Calculated properties

r²SCAN predicts that SrMg2Ge (P4/nmm) has a volume of 25 Å³ per atom.
PBEsol+DMFT at 600 K with a fixed double counting, paramagnetic predicts that B2 CoGa (Pm-3m) (double counting: fixed, bands: pbesol, kelvin: 600) has a paramagnet's gap by DMFT of 0.0 eV, a mass enhancement by DMFT of 1.54, an electronic heat capacity coefficient γ by DMFT, per formula unit of 3.9 mJ/(mol K²), a paramagnet's largest lasting local moment along one axis by DMFT of 0.22 μB and a largest instantaneous local moment along one axis by DMFT of 1.38 μB.
r²SCAN gives Sc2B (P-3m1) an energy of formation of -0.4 eV per atom.
Measurements on CaZrO3 (perovskite type, Pnma) find a density of 4.621 g/cm³ (X-ray cell volume). r²SCAN gives CaZrO3 (Cmcm) a density of 4.71 g/cm³ and a cohesive energy of 6.80 eV/atom.
As measured, Ga0.75In0.25Sb (alloy, F-43m) has a band gap of 0.5 eV (polycrystal, 300 K, electrical and optical). r2SCAN+rVV10 predicts that InGa3Sb4 (I-42m) has a computed least direct gap of 0.31 eV.
As measured, S (Fddd) has a cohesive energy of 66 kcal/mol, or 2.86 eV per atom (heat of sublimation). As measured, S (orthorhombic F, Fddd) has a density of 2.08 g/cm³ (298 K). r2SCAN+rVV10 predicts that S (P2/c) (no spin) has a density of 1.87 g/cm³ and a cohesive energy of 3.05 eV/atom.
r2SCAN+rVV10 gives Cu2ZnAs2 (P21/c) a net moment of 0.0 μB per atom.
HSE06 predicts that MgNiBO4 (Pnma) (remark: the magnetic order is undecided) has a net moment of 0.1 μB per atom.
r²SCAN predicts that α-Mg3As2(111) surface has an ionization potential of 4.5 eV.
optB86b-vdW predicts that KBiS (P-3m1) has an energy of formation of -0.7 eV per atom.
As measured, FeBeSi (Γ) has a density of 5.13 g/cm³. r²SCAN gives FeBeSi (Fdd2) a density of 5.38 g/cm³, an energy above competing phases of -11 meV/atom and a cohesive energy of 4.65 eV/atom.
r2SCAN+rVV10 predicts that Tl2In2Se3(100) surface (P21/c) has a surface energy of 0.5 J/m².
r2SCAN+rVV10 predicts that NbFe2(210) surface (Fd-3m) has a work function of 4.0 eV.
r2SCAN+U+rVV10 gives CuCoO(AsO4) (P-1) a density of 5.40 g/cm³ and an energy above competing phases of 34 meV/atom.
r²SCAN predicts that Mn3Pd4Sn (Im-3m) has a density of 9.35 g/cm³, an energy above competing phases of 50 meV/atom, a cohesive energy of 4.16 eV/atom and a states at Fermi level of 0.50 per eV per atom.
In experiments on AgSbO3 (R-3), the optical gap is 2.5 eV (at room temperature, by spectroscopic ellipsometry, on a pressed pellet). In experiments on AgSbO3 (Fd-3m), the band gap is 2.3 eV (powder, spectroscopic ellipsometry). HSE06 predicts that ilmenite AgSbO3 (R-3) has a computed least direct gap of 1.83 eV and a computed band gap with spin-orbit coupling of 1.76 eV.
r²SCAN predicts that OsV2O6 (P-421m) (no spin) has a density of 7.18 g/cm³, a cohesive energy of 5.92 eV/atom and a states at Fermi level of 0.255 per eV per atom.
r2SCAN+rVV10 gives Ag2ScCl7 (C2/m) a volume of 25 Å³ per atom.
an optimally tuned hybrid (PBE-based, with a spin-orbit correction) gives Cu2P4S11 (C2) a computed excess of the least direct gap over the band gap, by the optimally tuned hybrid of 0.12 eV.
G₀W₀@HSE06 with spin-orbit coupling gives rock-salt SnSe (Fm-3m) an inversion energy by G0W0 (negative if inverted) of -0.45 eV, a margin of the class by G0W0 of 0.45 eV and a lasting inversion energy by G0W0 of 0.00 eV.
HSE06 predicts that MoAuAsS (R3m) has a computed band gap of 0.6 eV.
r2SCAN+rVV10 predicts that ZnAl2SnO6 (Cm) has an energy of formation of -2.6 eV per atom.
r²SCAN gives Sc3Ge2 (R3m) an energy of formation of -0.9 eV per atom.
r2SCAN+rVV10 predicts that MgAu2S2 (P-1) has an energy of formation of -0.7 eV per atom.